Simulation summary

compound	space group	theory	remark	result	measured
SrCaPbCl6	P42nm	r2SCAN+rVV10	-	⟨q_Bader⟩(Sr) 1.64 e; ⟨q_Bader⟩(Ca) 1.61 e; ⟨q_Bader⟩(Pb) 1.37 e; ⟨q_Bader⟩(Cl) -0.77 e	-
C14H12Co3N2O12	P-1	r2SCAN+rVV10	-	bulk/shear modulus ratio 1.94; speed of sound (longitudinal) 5.47 km s⁻¹; vt 3.02 km s⁻¹; average sound velocity 3.37 km s⁻¹; TD 480 K; minimum lattice thermal conductivity 1.5 W m-1 K-1	-
AuAlSn	P4/nmm	r²SCAN	-	C_abs/V of a small sphere in water (400–700 nm) 9.4 μm²/μm³; C_abs/V of a small sphere in water (700–1350 nm) 4.5 μm²/μm³	-
CoInSn	Fddd	r²SCAN	-	modulus of elasticity in shear 50.3 GPa; Young's modulus 122 GPa; Poisson's ratio ν 0.22; crystallographic density Dx 8.85 g/cm^3; incompressibility K 72.0 GPa; elastic anisotropy (universal index) 0.13	-
DyRhIn	P-62m	r²SCAN	-	real part of the dielectric function at 633 nm 0.49; imaginary permittivity ε″ at 633 nm 13	-
BaAu₁₁Ga	C2/m	r²SCAN	-	Ba 5d partial density of states at the Fermi level per eV per Ba atom 0.33; Au 5d partial density of states at the Fermi level per eV per Au atom 0.072; Ga 4s partial density of states at the Fermi level per eV per Ga atom 0.086; Ga 4p partial density of states at the Fermi level per eV per Ga atom 0.42	-
UCo₂Ge₂	C2/m	r²SCAN	-	average volume per atom 15.7 Å³ per atom	UCo2Ge2 (I4/mmm): volume 15.81 Å³/atom (diffraction)
Mg2Pd3In2	R-3m	r²SCAN	-	C_abs/V of a small sphere in water (400–700 nm) 33 μm²/μm³; C_abs/V of a small sphere in water (700–1350 nm) 2.9 μm²/μm³	-
C16H16N2O4	P-1	r2SCAN+rVV10	-	dNN(H–N) 1.01 angstrom; dNN(H–O) 1.02 angstrom; dNN(C–H) 1.08 angstrom; dNN(C–O) 1.26 angstrom; C–C nearest-neighbor distance 1.38 angstrom	-
Ni₁₄SiP	P4/mmm	r²SCAN	-	average volume per atom 10.5 Å³ per atom	-
Mg₃Pd₄Ga₄	Immm	r²SCAN	-	average volume per atom 16.7 Å³ per atom	-
Cu₅Ag₄	I4/mmm	r²SCAN	-	bulk resistivity times mean free path along the axis where the product is largest 9.16 ×10⁻¹⁶ Ω m²	-
YFe₂SiP	I4mm	r²SCAN	With all its spins parallel, the crystal lies 16 meV per spin above this order in r2SCAN, which is far less than in the model. So its spins don't follow the model, and none of these values can be relied on	average on-site plus induced spin moment μs per Fe 1.9 Bohr magnetons	-
Sc2AlGe	P21/m	r²SCAN	-	DOS at the Fermi level 0.60 per eV per atom	-
Ba₄Bi₃MnO₁₂	Im3̄m	r²SCAN	-	average QTAIM atomic volume of Ba 23.2 Å³; average QTAIM atomic volume of Bi 13.4 Å³; average QTAIM atomic volume of Mn 7.6 Å³; average QTAIM atomic volume of O 13.8 Å³	-
Ba3Rh2Sn3	Cmcm	r²SCAN	-	DOS at the Fermi level 0.67 per eV per atom	-